Computed values

compound	space group	case	functional	remark	result	lab value
Cs2NaAsBr2Cl4	I4/mmm	-	MACE-MPA-0 (machine-learned potential)	-	B_0 16 GPa	-
GaSbSeTe2	C2/m, no. 12	-	r2SCAN+D3(BJ)	-	atomic volume 31.0 Å3/atom	-
NiO2	P6_3mc, no. 186	+1.5% biaxial strain in the (0001) plane	DFT (LDA)	-	calculated band-gap energy 0.79 eV	-
Ba2CaC3N6	C2/m	-	DFT (LDA)	-	formation energy referenced to the R-3m phases of CaCN2 and BaCN2 9.062 meV atom⁻¹	-
Ni6CuNb	Cmmm, no. 65	-	HSE12	-	average DOS within approximately ±0.2 eV of the Fermi level 0.274 states/eV per atom	-
Ag3FrS2	C2/m, no. 12	-	DFT-HSE06	-	calculated band-gap energy 2.95 eV	-
alpha-Zr	P63/mmc	-	DFT-r2SCAN	-	atomic volume 23.5 Å3/atom	volume 23.28 Å³/atom (diffraction)
Zn2Zr3Hf	P4mm, no. 99	-	DFT-r2SCAN	-	average DOS within approximately ±0.2 eV of the Fermi level 0.838 states/eV per atom; isotropically averaged Drude plasma energy 3.853 eV; basal-plane Drude plasma energy ħω_p 4.267 eV; Drude plasma energy ħω_p along the c axis 2.850 eV; bulk resistivity × MFP, directional mean 13.49 10⁻¹⁶ Ω m²; in-plane ρλ product 11.15 10⁻¹⁶ Ω m²	-
Ga2TiMg	P4/mmm, no. 123	+1.6% uniaxial strain along [001], other dimensions held	MS2	-	average DOS within approximately ±0.2 eV of the Fermi level 0.368 states/eV per atom; mean Fermi velocity ⟨v_F⟩ 5.443 10⁵ m/s; elastic strain energy 1.864 meV atom⁻¹; stress along the uniaxial loading direction (positive for tension) 2.761 GPa	-
Cu2RbCs3P2	Pm, no. 6	-1.2% biaxial strain in the (100) plane	DFT-HSE06	-	calculated band-gap energy 1.53 eV	-
Zn3LaMg2	P6/mmm, no. 191	-	DFT-r2SCAN	-	atomic volume 20.3 Å3/atom	-
CoAsS4	C2/m, no. 12	-	rVV10	-	atomic volume 18.7 Å3/atom	-
SnAu3Sr2	R-3m, no. 166	-	DFT-PBEsol	-	in-plane ρλ product 17.36 10⁻¹⁶ Ω m²; product of resistivity and electron mean free path along the c direction 11.05 10⁻¹⁶ Ω m²; Poisson's ratio (Voigt–Reuss–Hill average) 0.326; v_L (polycrystal) 3.217 km s⁻¹; polycrystalline transverse sound velocity 1.635 km s⁻¹; elastic-constant Debye temperature T_D 190.8 K	-
ZnCuMgSr	R3m, no. 160	-	WC	-	ΔE_f -0.09 eV/atom	-
GaAlSc4N2	P-6m2, no. 187	-	DFT (LDA)	doubtful: it includes the strain energy of another functional's geometry	ΔE_f -1.45 eV/atom	-
GaBiO3	Cm, no. 8	-	revM06	-	calculated smallest direct gap 6.050 eV	-
Ga2SeS4	C2/m, no. 12	-	rVV10	-	B_0 24 GPa	-
CaSbO2Cl	P2_1/m, no. 11	+1% biaxial strain in the (001) plane	DFT-r2SCAN	-	maximum first-shell O–neighbour separation r_max 2.197 Å; out-of-plane strain ε_⊥ for the (001) orientation -0.700 %	-
RuGa2	P4/mmm	-	DFT-PBEsol	-	Drude plasma energy ħω_p along the c axis 5.897 eV; bulk resistivity × MFP, directional mean 9.990 10⁻¹⁶ Ω m²; in-plane ρλ product 9.382 10⁻¹⁶ Ω m²; product of resistivity and electron mean free path along the c direction 11.48 10⁻¹⁶ Ω m²; Poisson's ratio (Voigt–Reuss–Hill average) 0.287; v_L (polycrystal) 5.491 km s⁻¹	-
AgY5	P4/mmm, no. 123	-	DFT-r2SCAN	-	300 K lattice-scattering resistivity in the basal plane 76.24 micro-ohm cm; ρ_ph(300 K) along c 218.8 micro-ohm cm; electron-phonon coupling parameter 1.033; electron MFP at 300 K 1.715 nm	-
AlNiPSe	R3m, no. 160	-	DFT (LDA)	without LO-TO splitting	top zone-centre optical mode 452 cm⁻¹	-
CdRb2F4	I4/mmm, no. 139	-	HSE06+BSE	-	ground-state direct-exciton binding energy 1.530 eV; energy of the first bright exciton 5.478 eV; BSE refractive index at 589 nm 1.556	-
Ga2Al2P3Sb	Amm2	on the lattice of Ga2Al2As3Sb	DFT-HSE06	-	calculated band-gap energy 0.70 eV	-
AgRh2Sc	P4/mmm, no. 123	-	DFT-HSE06	without LO-TO splitting	top zone-centre optical mode 223 cm⁻¹	-
TaH	Cccm, no. 66	-	DFT (LDA)	-	atomic volume 9.8 Å3/atom	-
AlN	Fm-3m, no. 225	-2% biaxial strain in the (110) plane	PET-OMAD-S+D3(BJ) (machine-learned potential)	-	elastic strain energy 14.63 meV atom⁻¹; ⟨σ_∥⟩ (tension positive) -14.85 GPa	-
Al2O3	R3m	-	DFT-r2SCAN	-	minimum optical phonon frequency ω_min at the Γ point (imaginary modes negative) 232.2 cm⁻¹; orientation-averaged phonon thermal conductivity at 300 K 18.30 W m⁻¹ K⁻¹; lattice thermal conductivity κ_⊥ (normal to c) at 300 K 18.08 W m⁻¹ K⁻¹; c-axis lattice thermal conductivity at 300 K 18.76 W m⁻¹ K⁻¹; average lattice thermal conductivity of the isotopically pure crystal at 300 K 18.32 W m⁻¹ K⁻¹	Al2O3 (corundum, R-3c): thermal conductivity 0.3 W/(cm K) (in the basal plane, 298 K), thermal conductivity 38.9 W/(m K) (along c, 298 K); Al2O3 (sapphire (α), R-3c): thermal conductivity 30 W/(m K) (300 K)
LaBaO	P4/nmm, no. 129	-	DFT-r2SCAN	-	minimum optical phonon frequency ω_min at the Γ point (imaginary modes negative) 18.81 cm⁻¹	-
Ag2SbOF5	Imm2, no. 44	-	r2SCAN+D3(BJ)	-	average high-frequency dielectric constant 2.376; directionally averaged long-wavelength refractive index 1.542	-
CuCdOS	P4/nmm, no. 129	-	DFT-HSE06	doubtful: it relaxed to a cell whose proportions differ from the given one's by over 8%; without LO-TO splitting	top zone-centre optical mode 618 cm⁻¹	-
SrPtSb	P63/mmc	-	BEEF-vdW	-	average DOS within approximately ±0.2 eV of the Fermi level 0.799 states/eV per atom	-
MgCdSnS3	P3m1	+1% biaxial strain in the (11-20) plane	PET-OMat-S (machine-learned potential)	without LO-TO splitting	top zone-centre optical mode 276 cm⁻¹	-